Q: What does HSE give for a neutral Al-on-Ag antisite defect (Al_Ag) (12-fold site) in Ag2Al [P-62m, No. 189] (27-atom cell, Al-rich) (remark: doubtful: it includes the strain energy of another functional's geometry)?
A: The ΔEf is 0.45 eV.

Q: What does r²SCAN give for TiWO4 [Pnc2, No. 30]?
A: The average bond length from Ti to its 6 closest atoms is 2.026 angstrom.

Q: What does MACE-MPA-0 (machine-learned potential) give for the BeZn2Te3 (11-20) surface [P3m1, No. 156] (8.4 Å film)?
A: The γ_surf is 0.19 J/m2.

Q: What does GGA-PBEsol give for RhIr2Te6 [C2/m]?
A: The near-Fermi-level density of states (DOS, window half-width ≈ 0.4 eV) is 0.285 states/eV per atom, the modulus of rigidity (Hill average) is 49.52 GPa, the polycrystalline Young's modulus (Hill) is 126.9 GPa and the Poisson's ratio νH in the Hill approximation is 0.281.

Task: estimate the DFT-LDA result for the CaIrB (100) surface [C2/m, No. 12] (10.4 Å film).
Answer: computed VBM–CBM gap 0.00 eV

Task: estimate the r2SCAN+D3(BJ) result for the neutral C vacancy (V_C) (site 3 of 3) in Ta2W3C5 [Amm2, No. 38] (30-atom cell, from the pure elements) (remark: doubtful: it includes the strain energy of another functional's geometry).
Answer: ΔEf 1.68 eV

Task: estimate the PBEsol+DMFT result for Hf8NiGe3 [P422].
Answer: largest long-lived d-shell local moment in the paramagnetic state 0.077 μ_B, highest instantaneous on-site magnetic moment of the d electrons 1.056 μ_B and mass enhancement m*/m 1.029

Task: estimate the HSE result for La2CoNiO5 [P-1].
Answer: average bond length from Co to its 4 closest atoms 1.961 angstrom

Q: What does BEEF-vdW give for BaPd2Al5 [Immm, No. 71]?
A: The near-Fermi-level density of states (DOS, window half-width ≈ 0.2 eV) is 0.336 states/eV per atom.

Task: estimate the r²SCAN result for LaFeSi [P4/nmm, No. 129].
Answer: near-Fermi-level density of states (DOS, window half-width ≈ 0.4 eV) 0.827 states/eV per atom

Task: estimate the HISS result for the RuIrCo3 (010) surface [Imm2, No. 44] (3.5 Å film).
Answer: magnetic moment 1.82 μ_B/atom

Task: estimate the rev-vdW-DF2 result for a freestanding sheet of α-Bi2Te3 (3 layers).
Answer: valence band maximum below the vacuum level 5.19 eV
Measurements on Bi2Te3 (R-3m) find an ionisation energy of 5.3 eV (photoemission threshold).

Task: estimate the r²SCAN result for BaAgSeF [P4/nmm].
Answer: a 4.354 angstrom and unit cell dimension c 9.485 angstrom

Q: What does DFT-LDA give for a substitutional Co impurity at the Ir site (Co_Ir) (site 3 of 3) in VCr4Ir5 [P4/mmm, No. 123] (20% Co)?
A: The near-Fermi-level density of states (DOS, window half-width ≈ 0.4 eV) is 1.124 states/eV per atom.

Q: What does HSE give for the NbFeIrAl (110) surface [F-43m, No. 216] (8.6 Å film)?
A: The near-Fermi-level density of states (DOS, window half-width ≈ 0.2 eV) is 0.261 states/eV per atom, the spin polarization ratio near the Fermi energy is 25.35 % and the largest local magnetic moment (spin contribution) is 2.871 μ_B.

Q: What does PET-OMat-S (machine-learned potential) give for Bi substituting for Se (next to 1 Cd and 3 Zn) in CdZnSe2 [C2] (1 in 18)?
A: The substitution energy E_sub is 2.57 eV.

Task: estimate the r2SCAN+D3(BJ)-ATM result for a freestanding sheet of V2Pt3S3Se7 [Cm, No. 8] (2 layers).
Answer: magnetic moment 0.13 μ_B/atom

Task: estimate the r²SCAN result for Heusler Ni2MnSn [Fm-3m, No. 225].
Answer: magnetic moment 1.09 μ_B/atom
In experiments on Ni2MnSn (Fm-3m), the saturation moment per atom is 1.002 μB (low-temperature magnetization).

Q: What does HSE give for the (110) surface of CsKSiH6 [F-43m] (5.7 Å film)?
A: The CBM depth below vacuum is 1.54 eV.

Task: estimate the AM05 result for a substitutional Se impurity at the S site (Se_S) (next to 1 Mg and 3 Zn) in MgZn3S2Te2 [Pm, No. 6] (1 in 8) (remark: doubtful: it includes the strain energy of another functional's geometry).
Answer: substitution energy E_sub 0.09 eV

Q: What does HSE give for a neutral Y vacancy (12-fold site) in Y3Ru3Ga8 [C2/m] (28-atom cell)?
A: The near-Fermi-level density of states (DOS, window half-width ≈ 0.4 eV) is 0.428 states/eV per atom.

Task: estimate the r2SCAN+rVV10 result for NbPd6Zn [P4/mmm, No. 123].
Answer: near-Fermi-level density of states (DOS, window half-width ≈ 0.4 eV) 0.466 states/eV per atom

Q: What does optPBE-vdW give for Cs2NaFeH6 [P-3m1]?
A: The near-Fermi-level density of states (DOS, window half-width ≈ 0.2 eV) is 0.598 states/eV per atom, the spin polarization ratio near the Fermi energy is -100 % and the largest local magnetic moment (spin contribution) is 1.085 μ_B.

Task: estimate the PBEsol+DMFT result for a freestanding sheet of VS2 [Cmce, No. 64] (1 layer).
Answer: largest long-lived d-shell local moment in the paramagnetic state 0.476 μ_B, highest instantaneous on-site magnetic moment of the d electrons 1.803 μ_B and mass enhancement m*/m 1.501